DFT results

crystal & symmetry & system & lab value & theory & remark & result \\
\hline
hexagonal AlB2N2P & P-6m2 & - & - & r²SCAN+D3(BJ) & doubtful: it includes the strain energy of another functional's geometry & formation energy -0.27 eV per atom \\
rhombohedral SrFe2P2O8 & R-3 & - & - & DFT-r2SCAN & - & computed gap between filled and empty bands at the mesh's k-points, which can be wider than the band gap (0 if under 0.1 eV) 0.22 eV \\
chalcopyrite ZnSnP2 & - & -3% uniaxial strain along [001] & - & DFT-PBEsol & - & mean transverse strain 1.050 % \\
H2MnO2 & - & 2D form, -1% biaxial strain in its plane & - & DFT-r2SCAN & - & ionization potential 2.06 eV \\
orthorhombic WTaIrPt & Pmm2 & at 12 GPa & - & LAK & - & density of states within about 0.2 eV of the Fermi level 0.588 states/eV per atom; mean Fermi velocity 4.563 10⁵ m/s \\
monoclinic Rb12IClBr10 & C2/m & at 4.5 GPa & - & AM05 & - & computed band gap 4.53 eV \\
cubic KHgCl3 & Pm-3m & at 2 GPa & - & TPSS & - & density of states within about 0.2 eV of the Fermi level 0.063 states/eV per atom \\
cubic Cs3LaBr6 & Fm-3m & - & - & DFT-PBEsol & - & volume 48.5 Å³ per atom \\
C40 VSi2 & P6_222 & - & bulk modulus 167.2 GPa (single crystal, Hill average of measured single-crystal elastic constants) & DFT (LDA) & - & bulk modulus 193 GPa \\
rhombohedral NaAuC2N2 & R-3 & - & - & PBE0@PBE & - & computed smallest direct gap 3.276 eV \\
CsInHf2O6 & P4/mmm & at 9 GPa & - & DFT-PBEsol & doubtful & hole mass (harmonic mean over directions) 2.128 m_e \\
orthorhombic Hf3Nb5N8 & Fmm2 & +1.5% biaxial strain in the (001) plane & - & DFT-PBEsol & - & volume 11.0 Å³ per atom \\
orthorhombic Ba2SrHf3O9 & Cmmm & at 5 GPa & - & DFT-r2SCAN & - & lattice constant a 5.812 Å; lattice constant b 17.42 Å; lattice constant c 4.107 Å; density 8.320 g/cm³; mean distance to the nearest neighbour 2.217 Å; mean distance from the Hf site to its 6 nearest neighbours 2.054 Å \\
orthorhombic EuZnSi & Immm & - & - & DFT-PBEsol & - & density of states within about 0.2 eV of the Fermi level 1.703 states/eV per atom; spin polarisation near the Fermi level 89.97 %; largest spin moment on one atom 6.499 μB \\
trigonal HfGeSi2O8 & P3m1 & - & - & DFT-PBE & - & volume 21.2 Å³ per atom \\
tetragonal TeMoO6 & P4/mmm & - & - & DFT-PBE & - & formation energy -1.28 eV per atom \\
monoclinic TiMoSi2 & P2_1/m & - & - & DFT-PBEsol & - & shortest distance from Mo to its first shell of neighbours 2.523 Å; longest distance from Mo to its first shell of neighbours 2.599 Å \\
cubic Si4Ge3C & P-43m & -1% uniaxial strain along [111] & - & GFN1-xTB (tight binding) & - & density of states at the Fermi level 0.104 states/eV per atom; energy relative to the unstrained cell 0.912 meV/atom; uniaxial stress, positive in tension -1.471 GPa \\
hexagonal Na3Sb & P6_3/mmc & - & band gap 1.1 eV (hexagonal, Na3As type, n-type) & GW (G0W0 from PBE) & - & computed band gap 1.01 eV \\
trigonal PbTiCSn & P3m1 & - & - & SCAN & - & density of states within about 0.2 eV of the Fermi level 0.572 states/eV per atom \\
orthorhombic Cd2Hg2SeSTe2 & Pmm2 & - & - & DFT-PBEsol & - & lattice constant a 4.416 Å; lattice constant b 8.858 Å; lattice constant c 6.207 Å; density 6.785 g/cm³; mean distance to the nearest neighbour 2.644 Å; shortest distance from Se to its first shell of neighbours 2.647 Å \\
monoclinic In2Al2SbAs3 & Pm & - & - & RPBE & doubtful & hole mass (harmonic mean over directions) 0.134 m_e \\
cubic BaLaRu2O6 & Fm-3m & - & - & SevenNet-l3i5 (machine-learned potential) & - & lowest optical phonon at the zone centre (negative if imaginary) -234.3 cm⁻¹ \\
Mn3Co5C2 & P4/mbm & - & - & DFT-PBE & - & largest spin moment on one atom 3.390 μB \\